Calculated properties

We ran GGA-PBEsol on chalcopyrite magnesium germanium arsenide and found that its harmonic mean of the directional hole effective masses is 0.133 mₑ.

We ran LDA on HfSiO4 in I41/amd and found that its calculated energy gap is 5.33 eV. Measurements on HfSiO4 (amorphous) find a band gap of 6.0 eV.

When intermetallic CdZr₃ in I4/mmm is calculated with r²SCAN, the N(E) within ~0.4 eV of E_F is 0.923 states/eV per atom.

When intermetallic CoIrPt₂Cu₂ in C2/m (1 + 1 superlattice) is calculated with GGA-PBEsol, the total magnetic moment per atom is 0.42 μ_B/atom.

We ran LDA on titanium monoselenide (TiSe) in P-6m2 and found that its N(E) within ~0.4 eV of E_F is 0.439 states/eV per atom.

We ran GGA-PBEsol on Zn₂Ir₂VTiMg₂ in P-4m2 (1 + 1 superlattice) and found that its heat of formation is -0.34 eV per atom.

We ran MS-PBEl on TaMoC2 in P-6m2 (4 + 4 superlattice) (remark: doubtful: it includes the strain energy of another functional's geometry) and found that its heat of formation is -0.11 eV per atom.

We ran GGA-PBEsol on TiCuAu in P6/mmm (2 + 2 superlattice) and found that its calculated energy gap is 0.00 eV.

We ran OFR2 on intermetallic TaNbGa in I4mm and found that its cell volume per atom is 16.8 A^3/atom.

We ran GGA-PBEsol on intermetallic NbRuCoPt in Pmmm and found that its calculated energy gap is 0.00 eV.

When RbAlP (rubidium aluminum phosphide) in C2/m is calculated with r²SCAN, the harmonic mean of the directional hole effective masses is 0.484 mₑ.

When a sheet of GaAlSeS (two layers, parallel, Se over Se) is calculated with LDA, the calculated energy gap is 1.49 eV.

When intermetallic Sc₄RuCu₂Ga in R-3m is calculated with r²SCAN, the heat of formation is -0.51 eV per atom.

When delafossite CuAlO2 in R-3m is calculated with HSE, the cell volume per atom is 10.0 A^3/atom. Measurements on it find a volume of 10.04 Å³/atom (diffraction).

When Mn2CoIn in F-43m is calculated with r²SCAN (remark: not the ground state), the mass density is 8.018 g/cc, the nearest-neighbor distance averaged over all atoms is 2.672 Å, the lattice parameter along the a axis is 6.171 Å and the average distance between In and its 8 nearest neighbours is 2.672 Å. In the lab, Mn2CoIn (F-43m) shows a = 6.142 Å (polycrystal, powder XRD).

When zinc-blende ScN in F-43m is calculated with GGA-PBEsol, the arithmetic mean of the Voigt and Reuss shear moduli is 43.98 GPa, the isotropic Young's modulus in the Voigt–Reuss–Hill (VRH) scheme is 120.1 GPa, the stiffness matrix element C11 is 178.5 GPa, the stiffness matrix element C12 is 134.5 GPa, the stiffness matrix element C44 is 69.72 GPa and the ν_VRH is 0.366.

We ran GGA-PBEsol on intermetallic CrCu₂In in Fm-3m and found that its N(E) within ~0.4 eV of E_F is 0.543 states/eV per atom, its spin polarisation in the vicinity of the Fermi level is 19.60 %, its largest local spin magnetic moment μ_spin is 3.160 Bohr magnetons, its E_MCA (positive: easy axis, negative: easy plane) is 0.000 meV/atom, its MCA energy density (+ easy axis, − easy plane) is 0.000 MJ/m³ and its element-resolved orbital moment for the most magnetic element is -0.024 Bohr magnetons.

When CdO in Fm-3m is calculated with rev-vdW-DF2, the spectral reflectance at 589 nm is 22.35 %, the refractive index n (λ = 589 nm) is 2.651, the extinction coefficient at 589 nm is 0.573, the refractive index n (λ = 193 nm) is 1.720 and the extinction coefficient at 193 nm is 1.484. Experimentally, it has a refractive index of 2.49 (monteponite (halite type), at 589 nm).

We ran AM05 on intermetallic MnCoZn₂ in P4/mmm and found that its N(E) within ~0.4 eV of E_F is 0.700 states/eV per atom, its spin polarisation in the vicinity of the Fermi level is -46.51 % and its largest local spin magnetic moment μ_spin is 3.058 Bohr magnetons.

When Ta4AuGa in I422 is calculated with r²SCAN, the N(E) within ~0.4 eV of E_F is 0.562 states/eV per atom.

We ran r²SCAN+D4 on chalcopyrite magnesium silicon phosphide in I-42d and found that its harmonic mean of the directional hole effective masses is 0.369 mₑ.

When LaBrClI in P-1 (2 + 2 superlattice) is calculated with GGA-PBEsol (remark: doubtful), the electron band mass is 3.55 mₑ.

When CaMgNbN₃ (calcium magnesium niobium nitride) in C2 is calculated with PBE0, the calculated energy gap is 2.95 eV.

When GaIn₃Te₂S₂ in Pm is calculated with MN12-SX, the calculated energy gap is 1.31 eV.

When Zn₂HfSnO₆ (zinc hafnium tin oxide) in R3 (1 + 1 superlattice) is calculated with MS-B86bl (remark: doubtful: it includes the strain energy of another functional's geometry), the heat of formation is -1.95 eV per atom.

We ran GGA-PBEsol on ZrTiSi (zirconium titanium silicide) in P4/nmm (1 + 1 superlattice) and found that its stiffness matrix element C33 is 297.1 GPa, its stiffness matrix element C44 is 58.10 GPa, its max. Γ phonon freq. (computed cell) is 366.2 1/cm and its ν_VRH is 0.326.

When intermetallic Ti₆HfAl in P-6m2 (1 + 1 superlattice) is calculated with vdW-DF3-opt1, the calculated energy gap is 0.00 eV.

We ran PET-OMAD-S (machine-learned potential) on WBC in P2/m (1 + 1 superlattice) and found that its cell volume per atom is 8.8 A^3/atom.

When RbAgC2 in P42/mmc is calculated with PET-OMAD-S (machine-learned potential), the cell volume per atom is 26.6 A^3/atom.

We ran r²SCAN on Ga₂CoIr₂FeMn₂ in P-4m2 (remark: doubtful: the cell's symmetry or starting geometry may have kept it from a lower structure) and found that its N(E) within ~0.4 eV of E_F is 0.564 states/eV per atom and its spin polarisation in the vicinity of the Fermi level is -6.94 %.

When intermetallic BaNi₂Ga in R-3m is calculated with GGA-PBEsol, the heat of formation is -0.30 eV per atom.

When Ca2Ir2In in Immm is calculated with PET-OMAD-S (machine-learned potential), the cell volume per atom is 21.6 A^3/atom.